Calculated properties

Calculations on Ti3IrAgIn3 (space group P-6) with BEEF-vdW (remark: doubtful: the average over energy may be far from the value at the Fermi level itself, and can even change the other way) yield an electronic DOS in a window of about ±0.2 eV centered on the Fermi energy of 0.892 states/eV per atom.

With rev-vdW-DF2, we obtain for Mg2Cd2SeS3 (space group P1) (remark: doubtful) a harmonic mean of the directional hole effective masses of 0.563 mₑ.

Calculations on MgZn3O4 (space group Cmmm) (-2.4% uniaxial strain along [100]) with PBEsol yield a calculated lowest direct bandgap of 1.388 eV. As measured, MgZn3O4 (alloy, P63mc) has a band gap of 3.83 eV (film, optical absorption).

With r2SCAN, we obtain for ScAu4Al (space group F-43m) a lowest optical-branch frequency at the BZ center (negative for an imaginary mode) of -67.49 1/cm.

With r2SCAN+D3(BJ), we obtain for BrIPb (space group #166) (biaxially strained by -1% in the (0001) plane) a cell volume per atom of 39 Å³/atom.

Calculations on CdSiP2 (space group Pna21) with HSE06 yield a cell volume per atom of 21 Å³/atom.

Calculations on C2Na2Pd (space group #164) with PBEsol yield a cell volume per atom of 18 Å³/atom.

With LAK, we obtain for HI2Tl (space group #15) (remark: doubtful: it includes the strain energy of another functional's geometry) a formation energy per atom of -0.5 eV per atom.

Calculations on Mg4CuGa (space group I422) with LDA yield a lowest optical-branch frequency at the BZ center (negative for an imaginary mode) of 129.8 1/cm.

Calculations on Bi2PS (space group #166) with PET-MAD-S 1.6 (machine-learned potential) (remark: doubtful: it relaxed to a cell whose proportions differ from the given one's by over 8%) yield a lowest optical-branch frequency at the BZ center (negative for an imaginary mode) of 61.28 1/cm.

With HSE06, we obtain for ordered LaP0.5Sb0.5 (space group #166) a cell volume per atom of 31 Å³/atom.

With HSE06, we obtain for Mg5PdSn (space group #123) a cell volume per atom of 21 Å³/atom.

With DD-RSH-CAM, we obtain for scheelite-type O4ScV (space group #88) (biaxially strained by -1% in the (110) plane) a calculated lowest direct bandgap of 4.952 eV. In experiments on unstrained O4ScV (I41/amd), the optical gap is 3.49 eV (77 K, lowest band of the luminescence excitation spectrum).

With PET-OMat-S (machine-learned potential), we obtain for NbV5 (space group Cmmm) (remark: without LO-TO splitting) an ω_max(Γ) of 264 1/cm.

With SevenNet-l3i5 (machine-learned potential), we obtain for GeNaO4Sc (space group #82) a single-crystal elastic constant C44 of 25.19 GPa, a polycrystalline Poisson's ratio ν (Hill average) of 0.301, a longitudinal sound velocity vl (polycrystalline) of 4.643 km s⁻¹, a polycrystalline shear wave velocity of 2.479 km s⁻¹ and a θD from the mean sound velocity of 322.1 K.

Calculations on AgO2Sr (space group #12) (ε_[001] = -1.2%, uniaxial) with rMGGAC yield a calculated lowest direct bandgap of 0.916 eV.

With PBEsol, we obtain for Cd3Mg3SeTe5 (space group #156) a single-crystal elastic constant C13 of 27.62 GPa, a single-crystal elastic constant C33 of 63.13 GPa, a single-crystal elastic constant C44 of 10.69 GPa, a polycrystalline Poisson's ratio ν (Hill average) of 0.356, a longitudinal sound velocity vl (polycrystalline) of 3.433 km s⁻¹ and a polycrystalline shear wave velocity of 1.623 km s⁻¹.

Calculations on ordered GaP0.2As0.6Sb0.2 (space group #44) with r2SCAN (remark: without LO-TO splitting) yield an ω_max(Γ) of 347 1/cm.

Calculations on AlCaMgZn (space group #216) (pressure: 3 GPa) with r2SCAN yield a calculated E_gap of 0.0 eV.

With r2SCAN, we obtain for Br6CaIn2Pb (space group #146) (ε_[0001] = -3%, uniaxial) a lattice constant a of 8.101 Å, a unit-cell edge length c of 19.26 Å, a density ρ of 4.353 g cm⁻³, an average nearest-neighbor distance of 2.987 Å, a shortest center-to-vertex distance in the Pb coordination polyhedron of 3.017 Å and a longest Pb–neighbour distance in the first coordination sphere of 3.028 Å.

With PBEsol, we obtain for Cd2SnSiP4 (space group I-4) (-2.4% biaxial strain in the (110) plane) a lowest optical-branch frequency at the BZ center (negative for an imaginary mode) of 54.74 1/cm.

Calculations on Ba4O3 (space group P-43m) (+3.6% biaxial strain in the (111) plane, other dimensions held) with r2SCAN+D3(BJ) yield a calculated lowest direct bandgap of 0.478 eV.

Calculations on AgCuLa2 (space group #160) with PET-OMat-S (machine-learned potential) yield a lowest optical-branch frequency at the BZ center (negative for an imaginary mode) of 59.16 1/cm.

Calculations on K3O4V (space group #44) with HSE06 (remark: without LO-TO splitting) yield an ω_max(Γ) of 892 1/cm.